First-principles data

HSE06 predicts that tetragonal TiNb2Si2 (P4/mbm) (remark: doubtful: it includes the strain energy of another functional's geometry) has an energy of formation of -0.9 eV/atom.
HSE06 predicts that tetragonal TiNbMoAl (P4mm) (shear strain of +1.8% between the [001] and [110] directions) has a density of states within about 0.2 eV of the Fermi level of 0.308 states/eV per atom, a mean Fermi velocity of 2.921 10⁵ m/s, an energy relative to the unstrained cell of 1.503 meV/atom and a shear stress of 1.538 GPa.
LDA gives ZrS2 (C2/m) a volume of 21 Å³/atom.
PBEsol predicts that hexagonal ScNb3Zr2 (P-62m) has a lowest optical phonon at the zone centre (negative if imaginary) of -52.09 cm⁻¹.
r²SCAN+D3(BJ) gives Ti2CCl2 MXene a density of states within about 0.2 eV of the Fermi level of 0.306 states/eV per atom.
vdW-DF-cx gives TaPd (P4/mmm) a density of states within about 0.4 eV of the Fermi level of 0.708 states/eV per atom.
PET-OMat-S+D3(BJ) (machine-learned potential) predicts that orthorhombic Y2AlN3 (Immm) has a highest zone-centre vibration of the computed cell of 626.8 cm⁻¹.
B1WC predicts that monoclinic MgZnSi2As4 (Pc) has a calculated band gap of 2.0 eV.
r2SCAN predicts that isokite (CaMgPO4F) (remark: without LO-TO splitting) has a top optical phonon of 1067 cm-1.
PET-OMAD-S (machine-learned potential) predicts that cubic ordered AgI0.75Cl0.25 (Pm-3m) has a shear modulus (Hill average) of 11.63 GPa, a Young's modulus (Hill average) of 32.21 GPa, a highest zone-centre vibration of the computed cell of 121.9 cm⁻¹, a Poisson's ratio (Hill average) of 0.385, a longitudinal speed of sound in a polycrystal of 2.992 km/s and a transverse speed of sound in a polycrystal of 1.296 km/s.
r2SCAN gives rhombohedral FeTi (R-3m) a density of states within about 0.4 eV of the Fermi level of 0.288 states/eV per atom, a shear modulus (Hill average) of 114.4 GPa, a Young's modulus (Hill average) of 289.6 GPa, a highest zone-centre vibration of the computed cell of 297.4 cm⁻¹, a Poisson's ratio (Hill average) of 0.265 and a longitudinal speed of sound in a polycrystal of 7.266 km/s.
B3LYP gives tetragonal NaLiTeO4 (I-4) (+2.4% [110] uniaxial strain) a calculated smallest direct gap of 5.082 eV, an energy relative to the unstrained cell of 0.710 meV/atom and a uniaxial stress, positive in tension of 0.573 GPa.
PBEsol predicts that HfSi2GeSe8 (Cmm2) has a density of states within about 0.4 eV of the Fermi level of 0.444 states/eV per atom.
HSE06 predicts that Ti2MoAu (Fm-3m) has an energy of formation of -0.3 eV/atom.
SCAN gives tetragonal Sr2Ir2AlSi (P4mm) an energy of formation of -0.7 eV/atom.
LDA predicts that L10 NiFe (P4/mmm) (+0.5% biaxial strain in the (110) plane) has a density of states within about 0.2 eV of the Fermi level of 0.601 states/eV per atom, a spin polarisation near the Fermi level of -39.37 %, a largest spin moment on one atom of 2.659 μB, an energy relative to the unstrained cell of 0.475 meV/atom and a mean in-plane stress, positive in tension of 1.229 GPa. When unstrained NiFe (alloy, Fm-3m) is measured, the ordered moment is 2.6 μB (for Fe, neutron diffuse scattering).
vdW-DF-cx predicts that tetragonal VCuPd2 (I-4m2) has a calculated band gap of 0.0 eV.
r²SCAN+rVV10 predicts that monoclinic SnGe3S3Te (Pm) has a mean electron mass of 0.92 m_e.
PET-OMat-S (machine-learned potential) gives tetragonal BaSrSb (P4/nmm) a volume of 41 Å³/atom.
PBEsol predicts that tetragonal Cd2MgSTe2 (I-4m2) has an elastic constant C13 of 38.79 GPa, an elastic constant C33 of 54.48 GPa, an elastic constant C44 of 17.47 GPa, a Poisson's ratio (Hill average) of 0.362, a longitudinal speed of sound in a polycrystal of 3.584 km/s and a transverse speed of sound in a polycrystal of 1.664 km/s.
PET-MAD-S 1.6 (machine-learned potential) predicts that hexagonal KBrF2 (P63/mmc) has an elastic constant C11 of 31.88 GPa, an elastic constant C12 of 13.18 GPa, an elastic constant C13 of 16.26 GPa, an elastic constant C33 of 30.85 GPa and an elastic constant C44 of -3.43 GPa.
r2SCAN predicts that In2Al2PBi3 (P3m1) has a volume of 32 Å³/atom.
r2SCAN gives rhombohedral Sr2PtPd3 (R-3m) (+0.8% isotropic strain within the (10-10) plane) a volume of 20 Å³/atom.
HSE06 gives tetragonal CuHf2P3 (P-4m2) a bulk modulus of 136 GPa.